Calculated properties

| crystal | symmetry | case | method | remark | cell volume per atom [Å³/atom] | lab value |
|---|---|---|---|---|---|---|
| VRh3 | Pm-3m | +0.8% biaxial strain in the (111) plane | GGA-PBEsol | - | 13.4 | unstrained VRh3 (Pm-3m): volume = 13.55 Å³/atom (diffraction) |
| Mo₃Ir | P3m1, trigonal | - | MACE-MPA-0 (machine-learned potential) | - | 15.4 | - |
| CaCuOS | P4/nmm | - | GGA-PBEsol | - | 17.6 | - |
| Nb₇Mo | I4/mmm, tetragonal | - | LDA | - | 16.9 | - |
| MnGe3S2Te2 | R-3m | - | r²SCAN | - | 22.5 | - |
| LLF (LiLuF₄) | P2/c, monoclinic | - | SevenNet-0+D3(BJ) (machine-learned potential) | - | 11.3 | - |
| Hf₂CoIn | P4/mmm, tetragonal | AFM stacking of FM (110) layers | GGA-PBEsol | - | 18.1 | - |
| ScIn2SiS2 | C2/c | at 4 GPa | PET-OMat-S (machine-learned potential) | - | 20.9 | - |
| CoNi₆Sb | P4/mmm, tetragonal | under biaxial strain of +1% in the (110) plane | GGA-PBEsol | - | 11.6 | - |
| r-boron nitride | R3m, rhombohedral | 3 GPa | optB88-vdW | - | 8.4 | BN (F-43m) at ambient pressure: volume = 5.91 Å³/atom (diffraction) |
| LaCoAuGa2 | P4/nmm | - | optPBE-vdW | - | 19.6 | - |
| trifluorochlorosilane (SiClF₃) | Cmc2₁, orthorhombic | 3 GPa | r2SCAN+D3(BJ) | - | 14.9 | - |
| CdZn3Se3Te | Ima2 | - | GGA-PBEsol | - | 25.2 | - |
| Ag₂Cr₂SnS₆ | C2/m, monoclinic | C2/m ordering, 33% unlike pairs | r²SCAN | doubtful: the cells may differ in a second way, such as a distortion that only some of them made, so their differences needn't come from the stated change | 20.5 | - |
| ScIn₂Al₂N₅ | R3m, rhombohedral | - | r²SCAN | - | 13.3 | - |
| MgTi3Ru4 | R-3m | +2% biaxial strain in the (0001) plane | GGA-PBEsol | - | 14.5 | - |
| SrCaCo₂In₈ | Pmm2, orthorhombic | - | r²SCAN | - | 22.8 | - |
| HfFeGe | P6₃/mmc, hexagonal | - | r²SCAN | - | 15.8 | - |
| Ru₆In₅Sn | Cmmm, orthorhombic | under biaxial strain of +1% in the (001) plane | r²SCAN | - | 16.6 | - |
| Ca₂In | Cmcm, orthorhombic | - | r2SCAN+D3(BJ) | doubtful: the cell's symmetry or starting geometry may have kept it from a lower structure | 32.2 | Ca2In (Pnma): volume = 32.53 Å³/atom (diffraction) |
| K2SnBr6 | I4/m | - | GGA-PBEsol | - | 32.1 | - |
| MnCo₂B₄ | Immm, orthorhombic | +−+− spin arrangement | LDA | - | 7.3 | - |
| chromium trihydride (CrH₃) | Pm3̄m, cubic | - | PET-OMat-S (machine-learned potential) | - | 5.3 | - |
| C₄H₁₀F₄SiS₂ | P2₁/c, monoclinic | - | rVV10 | - | 10.0 | - |